According to PBE+U, Cd2Mn2Ta2O9 (P-3c1, no. 165) has an a of 5.531 Å and a length of lattice vector c of 14.53 Å.
According to PBE, a sheet of GeSb2Te4 has an a of 4.266 Å, an average nearest-neighbor distance of 2.989 Å and a geometric thickness (center to center of the outermost atoms) of 11.16 Å.
At the PBE level, Cd2HgS2Se (P3m1, no. 156) (P = 1.5 GPa) shows an a of 4.236 Å, a length of lattice vector c of 20.74 Å, a crystallographic density Dx of 5.859 g cm⁻³, an average nearest-neighbor distance of 2.582 Å, a shortest Se nearest-neighbour distance of 2.631 Å and a longest center-to-vertex distance in the Se coordination polyhedron of 2.665 Å.
When AlSb (F-43m) is measured, a = 6.13 Å (single crystal, 300 K) and the density is 4.28 g/cm³. At the PBE level, AlSb (F-43m, no. 216) shows an a of 6.224 Å, a crystallographic density Dx of 4.098 g cm⁻³ and an average nearest-neighbor distance of 2.695 Å.
Experiment gives NbNO (P21/c) a = 4.97, b = 5.033, c = 5.193 Å (298 K, X-ray diffraction, on the paper's own axes). At the PBEsol level, beta-NbNO (biaxial ε∥ = +1.5%, (001) plane) shows an a of 5.027 Å, a b of 5.091 Å, a length of lattice vector c of 5.123 Å, a crystallographic density Dx of 6.338 g cm⁻³, an average nearest-neighbor distance of 2.025 Å and a shortest Nb nearest-neighbour distance of 2.011 Å.
According to r²SCAN, InGa2AlSb4 (P1) has an a of 4.415 Å, a b of 7.654 Å, a length of lattice vector c of 7.656 Å, a crystallographic density Dx of 5.227 g cm⁻³ and an average nearest-neighbor distance of 2.678 Å.
At the PBE level, InGaO3 (R32, no. 155) shows an a of 5.345 Å, a length of lattice vector c of 14.12 Å, a crystallographic density Dx of 6.631 g cm⁻³, an average nearest-neighbor distance of 2.057 Å, a shortest Ga nearest-neighbour distance of 2.007 Å and a longest center-to-vertex distance in the Ga coordination polyhedron of 2.103 Å.
According to PBE+D3(BJ), WMoO4 (Cm) (at 1.5 GPa) has an a of 9.888 Å, a b of 2.819 Å, a length of lattice vector c of 4.884 Å, a crystallographic density Dx of 8.502 g cm⁻³, an average nearest-neighbor distance of 2.033 Å and a shortest Mo nearest-neighbour distance of 2.042 Å.
According to PBE+U, Na2InMnF8 (Cmcm, no. 63) has an a of 7.190 Å, a b of 14.20 Å and a length of lattice vector c of 6.682 Å.
At the PBE+D3(BJ) level, ordered InTe0.25Se0.25S0.5 (P3m1, no. 156) shows an a of 4.038 Å, a length of lattice vector c of 16.52 Å, a crystallographic density Dx of 5.197 g cm⁻³ and an average nearest-neighbor distance of 2.649 Å.
As measured, SnO (P4/nmm) has a = 3.803, c = 4.838 Å (black, litharge type) and a density of 6.45 g/cm³ (given as specific gravity). According to PBE+D3(BJ), alpha-SnO (P4/nmm, no. 129) has an a of 3.838 Å, a length of lattice vector c of 4.746 Å, a crystallographic density Dx of 6.400 g cm⁻³, an average nearest-neighbor distance of 2.243 Å, a shortest Sn nearest-neighbour distance of 2.243 Å and a longest center-to-vertex distance in the Sn coordination polyhedron of 2.243 Å.
Experiment gives Ni (Fm-3m) a = 3.524 Å (fcc, 298 K) and a density of 8.902 g/cm³ (99.95% pure). At the PBEsol level, face-centered cubic Ni shows an a of 3.467 Å, a crystallographic density Dx of 9.351 g cm⁻³ and an average nearest-neighbor distance of 2.452 Å.
When unstrained Li3Al2 (R-3m) is measured, a = 4.508, c = 14.259 Å. According to r²SCAN, Li3Al2 (R-3m, no. 166) (biaxial ε∥ = +2.4%, (11-20) plane) has an a of 4.516 Å, a length of lattice vector c of 14.46 Å, a crystallographic density Dx of 1.478 g cm⁻³, an average nearest-neighbor distance of 2.736 Å, a shortest Al nearest-neighbour distance of 2.703 Å and a longest center-to-vertex distance in the Al coordination polyhedron of 3.297 Å.
At the PBE level, Cu2NF (P-4m2, no. 115) shows an a of 2.941 Å, a length of lattice vector c of 5.603 Å, a crystallographic density Dx of 5.487 g cm⁻³, an average nearest-neighbor distance of 1.961 Å, a shortest N nearest-neighbour distance of 1.885 Å and a longest center-to-vertex distance in the N coordination polyhedron of 1.885 Å.
Experimentally, unstrained BaFCl (tetragonal, P4/nmm) has a density of 4.51 g/cm³ (291 K). Experimentally, unstrained BaFCl (PbFCl type, P4/nmm) has a = 4.394 Å. According to PBE, matlockite-type BaFCl (P4/nmm, no. 129) (-0.5% [110] uniaxial strain) has an a of 4.430 Å, a length of lattice vector c of 7.356 Å, a crystallographic density Dx of 4.411 g cm⁻³, an average nearest-neighbor distance of 2.869 Å, a shortest Ba nearest-neighbour distance of 2.678 Å and a longest center-to-vertex distance in the Ba coordination polyhedron of 2.678 Å.
At the PBEsol level, PbHg3SeTe3 (P4/mmm) (at 1.5 GPa) shows an a of 6.035 Å, a length of lattice vector c of 5.906 Å, a crystallographic density Dx of 9.811 g cm⁻³, an average nearest-neighbor distance of 2.953 Å, a shortest Se nearest-neighbour distance of 2.953 Å and a longest center-to-vertex distance in the Se coordination polyhedron of 3.017 Å.
In experiments on Ni2CuSn (Fm-3m), a = 5.932 Å (diffraction). At the PBE level, L21 Ni2CuSn shows an a of 5.992 Å, a crystallographic density Dx of 9.251 g cm⁻³ and an average nearest-neighbor distance of 2.595 Å.
According to PBEsol, ordered In0.5Al0.5P0.75As0.25 (Pm, no. 6) has an a of 7.001 Å, a b of 4.041 Å, a length of lattice vector c of 7.023 Å, a crystallographic density Dx of 3.999 g cm⁻³, an average nearest-neighbor distance of 2.433 Å and a cell angle beta (conventional cell) of 109.4 deg.
Measurements on LiCoF4 (P21/c) find a = 5.435, b = 4.653, c = 5.539 Å (170 K, neutron powder diffraction, on the paper's own axes). At the PBE level, LiCoF4 (P2_1/c, no. 14) (-3% [100] uniaxial strain) (remark: not the ground state) shows an a of 5.364 Å, a b of 4.845 Å, a length of lattice vector c of 5.594 Å, a crystallographic density Dx of 3.522 g cm⁻³, an average nearest-neighbor distance of 1.917 Å and a shortest F nearest-neighbour distance of 1.836 Å.
At the PBE+U level, EuAsP9 (Cmc21) shows an a of 6.464 Å, a b of 12.69 Å and a length of lattice vector c of 12.01 Å.
According to PBEsol, Ta2NbN3 (Pmm2) (+2% uniaxial strain along [010]) has an a of 2.884 Å, a b of 9.162 Å, a length of lattice vector c of 5.149 Å, a crystallographic density Dx of 12.13 g cm⁻³, an average nearest-neighbor distance of 2.076 Å and a shortest Ta nearest-neighbour distance of 2.023 Å.
At the PBE level, ordered CuIn0.5Al0.5S2 (I-4, no. 82) (biaxial ε∥ = +1%, (001) plane) shows an a of 5.508 Å, a length of lattice vector c of 10.76 Å, a crystallographic density Dx of 4.039 g cm⁻³, an average nearest-neighbor distance of 2.332 Å, a shortest Cu nearest-neighbour distance of 2.328 Å and a longest center-to-vertex distance in the Cu coordination polyhedron of 2.352 Å.
In the lab, PbTiO3 (Pm-3m) shows a = 3.96 Å (cubic perovskite). In the lab, PbTiO3 (tetragonal, P4mm) shows a density of 7.95 g/cm³ (single crystal, 293 K). According to PBE, cubic PbTiO3 has an a of 3.969 Å, a crystallographic density Dx of 8.050 g cm⁻³ and an average nearest-neighbor distance of 2.149 Å.
Measurements on unstrained Se (gray (hexagonal), P3121) find a = 4.36, c = 4.95 Å. At the r²SCAN+D3(BJ) level, gray Se (-0.75% [11-20] uniaxial strain) (remark: doubtful) shows an a of 4.320 Å.
According to r²SCAN, PtCu5 (C2/m, no. 12) (+0.5% [001] uniaxial strain) has an a of 10.70 Å, a b of 2.696 Å, a length of lattice vector c of 5.257 Å, a crystallographic density Dx of 11.59 g cm⁻³, an average nearest-neighbor distance of 2.519 Å and a shortest Pt nearest-neighbour distance of 2.598 Å.
According to PBE, InSn5 (F222, no. 22) (biaxial ε∥ = +1%, (001) plane) has an a of 3.260 Å, a b of 8.440 Å, a length of lattice vector c of 25.01 Å, a crystallographic density Dx of 6.839 g cm⁻³, an average nearest-neighbor distance of 3.067 Å and a shortest In nearest-neighbour distance of 3.081 Å.
According to PBE+D3(BJ), LuAgPF (R3m, no. 160) (P = 2 GPa) has an a of 4.084 Å, a length of lattice vector c of 13.34 Å, a crystallographic density Dx of 8.608 g cm⁻³, an average nearest-neighbor distance of 2.423 Å, a shortest F nearest-neighbour distance of 2.407 Å and a longest center-to-vertex distance in the F coordination polyhedron of 2.407 Å.
Experiment gives unstrained AgGaS2 (I-42d) a density of 4.702 g/cm³ (298 K). Experiment gives unstrained AgGaS2 (chalcopyrite, I-42d) a = 5.755, c = 10.28 Å (298 K). According to PBE, chalcopyrite AgGaS2 (I-42d) (+2% biaxial strain in the (001) plane) has an a of 5.887 Å, a length of lattice vector c of 10.32 Å, a crystallographic density Dx of 4.490 g cm⁻³, an average nearest-neighbor distance of 2.388 Å, a shortest Ag nearest-neighbour distance of 2.588 Å and a longest center-to-vertex distance in the Ag coordination polyhedron of 2.588 Å.
According to PBEsol, a sheet of Bi2Te3 has an a of 4.337 Å, an average nearest-neighbor distance of 3.076 Å and a geometric thickness (center to center of the outermost atoms) of 7.505 Å.
According to PBE, Tb8Fe5B12 (Immm, no. 71) has an a of 3.660 Å, a b of 7.228 Å and a length of lattice vector c of 26.18 Å.
According to PBE, ordered Sc0.5Ga0.5N (R-3m, no. 166) (biaxial ε∥ = -0.5%, (10-10) plane) has an a of 3.147 Å, a length of lattice vector c of 14.88 Å, a crystallographic density Dx of 5.596 g cm⁻³, an average nearest-neighbor distance of 2.176 Å, a shortest N nearest-neighbour distance of 2.162 Å and a longest center-to-vertex distance in the N coordination polyhedron of 2.229 Å.
At the PBEsol level, V4N (Pm-3m, no. 221) shows an a of 3.896 Å, a crystallographic density Dx of 6.113 g cm⁻³ and an average nearest-neighbor distance of 2.110 Å.